Q: What does HSE06 give for 8H-zinc monosulfide in P6₃mc, #186 (-2.4% biaxial strain in the (11-20) plane)?
A: The unit-cell parameter a is 3.785 Å, the c is 24.46 Å, the ρ is 4.173 g/cm^3, the mean distance to the closest neighbouring atom is 2.320 Å, the shortest Zn nearest-neighbour distance is 2.319 Å and the maximum first-shell Zn–neighbour separation r_max is 2.337 Å.
Experiment gives unstrained ZnS (8-layer polytype, P63mc) a = 3.82, c = 24.96 Å (diffraction). Experiment gives unstrained ZnS (phase not stated) a density of 4.09 g/cm³ (300 K).